First-principles data

* Al3B2P3Sb2 (R3m), at 4 GPa: PET-MAD-S 1.6 (machine-learned potential) volume 18.8 Å³/atom
* Ge2ZrTiO8 (P2, #3), biaxially strained by -1.5% in the (001) plane: DFT (r2SCAN) volume 11.5 Å³/atom
* MgCaTe2 (P3m1, #156), biaxially strained by +3.6% in the (0001) plane: DFT (PBEsol) volume 38.6 Å³/atom
* WAs (I41md, #109): DFT (LDA) volume 15.8 Å³/atom
* B1 LiCl: DFT (PBE) volume 17.2 Å³/atom; vs measured: volume = 17.00 Å³/atom (diffraction)
* LiInO (P4/mmm, #123): MACE-MPA-0 (machine-learned potential) volume 13.6 Å³/atom
* In2B5AlN8 (P3m1, #156), biaxially strained by +2% in the (0001) plane: DFT (PBE) volume 9.0 Å³/atom
* rock salt YSe: SCAN volume 23.8 Å³/atom; vs measured: volume = 23.19 Å³/atom (diffraction)
* Lu2RhCoC2 (Pmmm), +0.75% biaxial strain in the (100) plane: DFT (PBEsol) volume 14.6 Å³/atom
* ZnMgO2 (P3m1, #156), biaxially strained by +3% in the (0001) plane: DFT (r2SCAN) volume 12.0 Å³/atom
* hexagonal GaInO3, biaxially strained by +2% in the (0001) plane: PET-OMAD-S (machine-learned potential) volume 11.8 Å³/atom; vs measured: unstrained GaInO3 (P63/mmc): volume = 11.42 Å³/atom (diffraction)
* Hf2ScNaO6 (Pmm2, #25), under an applied pressure of 4.5 GPa: PET-MAD-S 1.6 (machine-learned potential) volume 13.2 Å³/atom